DFT results

## NaAg<sub>3</sub>HfS<sub>4</sub> in P-43m, #215
PET-MAD-S 1.6 (machine-learned potential) results
V/N: 26 A^3/atom

## Al4B3N3As4 in R3m
r²SCAN results
V/N: 13 A^3/atom

## BaCrFeP<sub>2</sub>O<sub>8</sub> in R3, #146
CHGNet 0.3.0 (machine-learned potential) results
V/N: 13 A^3/atom

## Al<sub>4</sub>P<sub>3</sub>As in R3m, #160
r²SCAN results
V/N: 21 A^3/atom

## C<sub>6</sub>H<sub>6</sub>N<sub>2</sub>O<sub>4</sub>Se in Cc, #9
SevenNet-0+D3(BJ) (machine-learned potential) results
V/N: 11 A^3/atom

## MnTiF<sub>6</sub> in P-1, #2, -2% biaxial strain in the (010) plane
r²SCAN results
V/N: 13 A^3/atom

## TaRh<sub>5</sub> in Cmmm, #65, -0.5% biaxial strain in the (010) plane
HSE results
V/N: 14 A^3/atom

## MnB<sub>4</sub> in Immm, #71
SevenNet-l3i5 (machine-learned potential) results
V/N: 7 A^3/atom
expt.: MnB4 (C2/m): volume = 7.33 Å³/atom (diffraction)

## A15 Nb3Si in Pm-3n, -2.4% biaxial strain in the (111) plane
DFT-LDA results
V/N: 16 A^3/atom
expt.: unstrained Nb3Si (Pm-3m): volume = 18.79 Å³/atom (diffraction)

## C4H9NO2Se in P-1
rVV10 results
remark: doubtful: the cell isn't fully relaxed
V/N: 9 A^3/atom

## MgGa<sub>2</sub>Se<sub>3</sub>Te in P1, #1, P1 order with 42% unlike pairs
GGA-PBEsol results
V/N: 27 A^3/atom

## Zr4RhCu in Cmmm
GGA-PBEsol results
V/N: 19 A^3/atom

## MgTaVO6 in Cm
PET-OMat-S (machine-learned potential) results
V/N: 12 A^3/atom

## Nb<sub>3</sub>MoAs<sub>6</sub> in Cm, #8, at 3 GPa
PET-OMAD-S (machine-learned potential) results
V/N: 18 A^3/atom

## LaLi<sub>2</sub>Au<sub>3</sub> in P4/mmm, #123
GGA-PBEsol results
V/N: 18 A^3/atom

## ZrS3 in Cmcm, at 4.5 GPa
GFN1-xTB (tight binding) results
remark: doubtful: it relaxed to a cell whose proportions differ from the given one's by over 8%
V/N: 18 A^3/atom

## Mo<sub>3</sub>Mn<sub>5</sub> in P4/mmm, #123
r²SCAN results
remark: doubtful
V/N: 15 A^3/atom

## Ag<sub>2</sub>ZnO<sub>4</sub> in Fd-3m, #227
GGA-PBEsol results
V/N: 12 A^3/atom

## C6H10Br2HgN2S4 in P-1, at 6 GPa
HSE06+D3 results
V/N: 11 A^3/atom
expt.: C6H10Br2HgN2S4 (P-1) at ambient pressure: volume = 14.02 Å³/atom (293 K, diffraction)

## MnRu<sub>2</sub>PtNi<sub>4</sub> in P4/mmm, #123
GGA-PBEsol results
V/N: 12 A^3/atom

## Sr<sub>2</sub>Nb<sub>3</sub>O<sub>8</sub> in C2/m, #12
GGA-PBEsol results
V/N: 14 A^3/atom

## Y3Sc2SiTe5 in C2/m, -0.8% biaxial strain in the (010) plane
r²SCAN+D3(BJ) results
V/N: 29 A^3/atom

## SrCdGeSe4 in Ama2
PET-OMat-S (machine-learned potential) results
V/N: 29 A^3/atom

## CdSb<sub>2</sub> in P-3m1, #164
r²SCAN results
V/N: 28 A^3/atom